Pd3Sn (space group I4/mmm), on the lattice of Ni3Sn
functional: HSE06 hybrid DFT
N(E) within ~0.2 eV of E_F: 0.205 states/eV per atom
average electron speed at the Fermi level: 12.35 10⁵ m/s

ZrRh₂Pd (space group P4/mmm)
functional: r2SCAN meta-GGA
room-temperature resistivity: 15.0 μΩ·cm

LaInSe₂ (space group R3̄m)
functional: PET-OMat-S (machine-learned potential)
K_0: 33 GPa

ordered Mg₀.₄Hg₀.₆Se₀.₂Te₀.₈ (space group R3m), on the lattice of Mg2Hg3STe4
functional: DFT (PBEsol)
softest optical mode frequency at q = 0 (negative if unstable): 14.08 cm^-1

In5NP2As2 (space group R3m), -1.6% biaxial strain in the (0001) plane
functional: r2SCAN+SOC
calculated electronic band gap: 0.00 eV

Co₂SbAsTe₂ (space group P2₁)
functional: r2SCAN+rVV10
electron band mass: 2.74 m_e

BaAg₂SiSe₄ (space group I4̄2m)
functional: r2SCAN meta-GGA
lattice parameter a: 7.095 angstrom
unit-cell edge length c: 8.358 angstrom
volumetric mass density: 5.503 g/cm^3
average nearest-neighbor distance: 2.524 angstrom
experimental value: a = 7.066, c = 8.233 Å (tetragonal), density = 5.631 g/cm³ (tetragonal, calculated from X-ray cell)

SiO₂ (space group P2₁/c)
functional: HSE06 hybrid DFT
calculated direct band gap: 7.549 eV
experimental value: SiO2 (P42/mnm): optical gap = 8.75 eV (single crystal, 290 K, optical absorption threshold)

Pd₂AuInSn (space group P3m1)
functional: r2SCAN meta-GGA
N(E) within ~0.2 eV of E_F: 0.394 states/eV per atom
free-carrier plasma energy averaged over all directions: 6.261 eV
Drude plasma frequency for light polarized in the basal plane: 6.806 eV
free-carrier plasma energy in the c direction: 4.995 eV
⟨ρλ⟩ (orientational average): 11.22 10⁻¹⁶ Ω m²
product of resistivity and electron mean free path in the ab plane: 10.15 10⁻¹⁶ Ω m²

SnO (space group Fm3̄m)
functional: r2SCAN meta-GGA
volume: 16.4 Å³ per atom
experimental value: SnO (P4/nmm): volume = 17.46 Å³/atom (diffraction)

HfZrPtS₆ (space group P3m1), +1.5% biaxial strain in the (0001) plane
functional: rVV10
volume: 22.1 Å³ per atom

YOI (space group R3̄m)
functional: DSH
calculated electronic band gap: 4.02 eV

CdCN2 (space group R-3m)
functional: TM
volume: 13.2 Å³ per atom
experimental value: volume = 13.10 Å³/atom (diffraction)

BaW₂Se₆ (space group C2/m)
functional: PET-MAD-S 1.6 (machine-learned potential)
K_0: 46 GPa

NaYO2 (space group P63/mmc)
functional: SevenNet-0 (machine-learned potential)
volume: 14.5 Å³ per atom
experimental value: NaYO2 (C2/c): volume = 13.62 Å³/atom (diffraction)

Sc₂S₃ (space group P3̄m1)
functional: PET-MAD-S 1.6+D3(BJ) (machine-learned potential)
volume: 21.3 Å³ per atom